DFT results

Formula & Symmetry & Case & Functional & Remark & Ionization potential (IP) [eV] & lab value \\
\hline
CoC3N3 & Fm-3m, #225 & (100) face, no spin & r2SCAN+rVV10 & - & 9.2 & - \\
InAu4CsS4 & P4_2/nmc, #137 & (201) face & r2SCAN+rVV10 & - & 5.0 & - \\
Ti3Pb2Sr2O10 & Fmm2, #42 & (100) face & r2SCAN+rVV10 & - & 5.1 & - \\
Cs2GeI4 & I4/mmm, #139 & (001) face & optB86b-vdW & - & 4.5 & - \\
Y2HgS4 & P-1 & (001) surface & r2SCAN+rVV10 & - & 6.5 & - \\
Bi2O3 & P-3m1 & (01-11) surface & r2SCAN+rVV10 & - & 4.8 & - \\
CeLi2N2 & P-3m1, #164 & (0001) face & r2SCAN+rVV10 & - & 2.9 & - \\
PdAg2O2 & Immm, #71 & (001) face & r2SCAN+rVV10 & - & 4.9 & - \\
GaInS3 & Cmc2_1, #36 & (010) face & r2SCAN+rVV10 & - & 7.0 & - \\
BaHo2NiO5 & P4/mbm & (101) surface, no spin & r2SCAN & 4f levels left out & 3.8 & - \\
zinc-blende InP & F-43m & (110) surface & r2SCAN+rVV10 & - & 5.4 & ionisation energy 5.85 eV ((110) face, photoemission) \\
Pa3O4N2Cl & R-3m, #166 & (0001) face & PBE & - & 7.7 & - \\
PbSO3 & P2_1/m, #11 & (110) face & r2SCAN+rVV10 & - & 6.1 & - \\
ScNaS2 & R-3m, #166 & (10-14) face & r2SCAN & - & 5.5 & - \\
AlTaO4 & P2/c & (010) surface & r2SCAN & - & 7.5 & - \\
BiSCl & P2_1/m, #11 & (10-1) face & r2SCAN+rVV10 & - & 6.7 & - \\
scheelite-type HfSiO4 & - & (001) face & r2SCAN+rVV10 & - & 7.8 & - \\
CsCl-type TlBr & - & (211) face & r2SCAN+rVV10 & - & 5.8 & - \\
LiMgCl3 & R-3 & (0001) surface & r2SCAN+rVV10 & - & 8.7 & - \\
orthorhombic CoSmO3 & - & (112) face, no spin & r2SCAN & 4f levels left out & 5.5 & - \\
Cu2ThP2 & P-3m1, #164 & (0001) face & r2SCAN & - & 4.5 & - \\
Mg2SiO4 & Fd-3m & (100) surface & r2SCAN & - & 7.7 & - \\
SnPb2O6 & P-31m, #162 & (0001) face & r2SCAN+rVV10 & - & 8.4 & - \\
BiNaCl6 & R-3, #148 & (0001) face & vdW-DF3-opt2 & - & 8.0 & - \\